r2SCAN gives HfRuCoNi (F-43m) (remark: doubtful: it includes the strain energy of another functional's geometry) a formation energy of -0.2 eV/atom. MACE-MPA-0 (machine-learned potential) predicts that PdPtNi2 (P4mm, tetragonal) has a shear modulus (Hill average) of 78.34 GPa, a Young's modulus (Hill average) of 208.6 GPa, an elastic constant C11 of 326.0 GPa, an elastic constant C12 of 118.7 GPa, an elastic constant C13 of 176.3 GPa and an elastic constant C33 of 261.1 GPa. PBE gives ScInN2 (P4/mmm, tetragonal) a calculated smallest direct gap of 0.653 eV. PBEsol predicts that cubic Li3Sb has a shear modulus (Hill average) of 27.89 GPa, a Young's modulus (Hill average) of 65.72 GPa, an elastic constant C11 of 48.99 GPa, an elastic constant C12 of 26.58 GPa and an elastic constant C44 of 50.45 GPa. LDA gives monoclinic AlGaO3 (remark: doubtful: it includes the strain energy of another functional's geometry) a formation energy of -2.7 eV/atom. HSE06+D3(BJ) gives a two-dimensional structure of Tl2AlGaSe2Te2 (remark: doubtful) an electron affinity of 4.4 eV. PBE predicts that TaWC (C2/m, monoclinic) (under biaxial strain of -2.4% in the (001) plane) has a longest distance from W to its first shell of neighbours of 2.149 Å and a strain normal to the (001) plane of 1.625 %. SevenNet-l3i5 (machine-learned potential) predicts that Ag2AuCl3 (P-3m1) has a formation energy of -0.2 eV/atom. Stillinger-Weber (force field) gives Zn4SSeTe2 (Cm) a volume of 25 Å³/atom. LDA gives Bi3SbS6 (R3m, rhombohedral) an elastic constant C33 of 54.60 GPa, an elastic constant C44 of 34.35 GPa and a Poisson's ratio (Hill average) of 0.238. PBEsol gives černýite (Cu2CdSnS4) (under biaxial strain of -1.2% in the (001) plane) a volume of 21 Å³/atom. PBEsol gives Sb (Im-3m, cubic) a volume of 26 Å³/atom. In the lab, Sb (R-3m) shows a volume of 29.99 Å³/atom (78 K, diffraction). MACE-MPA-0+D3(BJ) (machine-learned potential) predicts that Sn2ZnO3 (P4/nmm, tetragonal) has a lowest optical phonon at the zone centre (negative if imaginary) of -56.98 cm⁻¹. PET-MAD-S 1.6 (machine-learned potential) gives TaSi4C5 (Imm2) a shear modulus (Hill average) of 125.5 GPa, a Young's modulus (Hill average) of 313.3 GPa, a Poisson's ratio (Hill average) of 0.248, a longitudinal speed of sound in a polycrystal of 8.409 km/s, a transverse speed of sound in a polycrystal of 4.865 km/s and an elastic Debye temperature of 721.4 K. r2SCAN+rVV10 predicts that In2ClI (Amm2, orthorhombic) (remark: without LO-TO splitting) has a highest zone-center phonon frequency of 133 cm-1. PBE predicts that Zr3TiSnAl3 (Pm, monoclinic) (remark: doubtful) has a density of states at the Fermi level of 0.601 states/eV per atom. MACE-MPA-0 (machine-learned potential) gives NbTaV2O8 (Pm) a volume of 12 Å³/atom. PBEsol predicts that LiInTa2N4 (I-4m2, tetragonal) has a volume of 11 Å³/atom. HSE06@PBE predicts that Be2C (Fm-3m, cubic) has a calculated smallest direct gap of 5.092 eV. PBEsol predicts that Sc2InN3 (Immm, orthorhombic) (uniaxially strained by -3% along [010]) has a hole mass (harmonic mean over directions) of 0.456 m_e. HSE06 predicts that NaSi2N3 (Cmc2_1, orthorhombic) (uniaxially strained by -0.8% along [010]) has a calculated smallest direct gap of 5.846 eV. HSE06 gives α-Si3N4 (P31c, trigonal) (under biaxial strain of -0.75% in the (0001) plane) a calculated band gap of 6.2 eV. In experiments on unstrained Si3N4 (P31c), the optical gap is 5.6 eV (powder, diffuse reflectance edge). MACE-MPA-0 (machine-learned potential) gives NaNbO2 (P3m1, trigonal) (remark: doubtful: it relaxed to a cell whose proportions differ from the given one's by over 8%; without LO-TO splitting) a highest zone-center phonon frequency of 524 cm-1. PBEsol gives ScGaAl6N8 (C2/m, monoclinic) a formation energy of -1.3 eV/atom. PBE gives Zr5CrSb2 (I4/mcm, tetragonal) a largest spin moment on one atom of 0.000 μB. revPBE predicts that rutile SnO2 (P4_2/mnm, tetragonal) (remark: without LO-TO splitting) has a highest zone-center phonon frequency of 676 cm-1. In experiments on it, the highest zone-centre phonon is 781 cm⁻¹ (Raman). PBEsol gives distorted antiperovskite Ca3NAs (under biaxial strain of +1% in the (010) plane) a longest distance from Ca to its first shell of neighbours of 2.398 Å and a strain normal to the (010) plane of -0.467 %. rev-vdW-DF2 predicts that B2NP (P-6m2, hexagonal) has a lattice constant a of 2.920 Å, a lattice constant c of 6.648 Å, a density of 2.253 g/cm³ and a mean distance to the nearest neighbour of 1.686 Å. HSE06@PBE predicts that Sr2CaMoO6 (Fm-3m, cubic) has a calculated band gap of 3.9 eV. When Sr2CaMoO6 (P21/c) is measured, the optical gap is 2.7 eV (at room temperature, from the onset of optical absorption). LDA (VWN) predicts that B2 AuZn (Pm-3m, cubic) has a density of states within about 0.2 eV of the Fermi level of 0.234 states/eV per atom and a mean Fermi velocity of 15.30 10⁵ m/s. PBEsol gives Nb3Co (Pm-3n, cubic) a density of 8.902 g/cm³, a mean distance to the nearest neighbour of 2.580 Å, a lattice constant a of 5.013 Å and a mean distance from the Co site to its 12 nearest neighbours of 2.802 Å. rigid-ion Morse (force field) predicts that TiO2 (P3_221, trigonal) has a shear modulus (Hill average) of 17.84 GPa, a Young's modulus (Hill average) of 50.19 GPa, an elastic constant C11 of 119.0 GPa, an elastic constant C12 of 63.90 GPa, an elastic constant C13 of 80.18 GPa and an elastic constant C33 of 120.3 GPa. Experiment gives TiO2 (phase not stated) a shear modulus of 110 GPa (typical, dense ceramic). Experiment gives TiO2 (rutile, P42/mnm) a Young's modulus of 283 GPa (ceramic).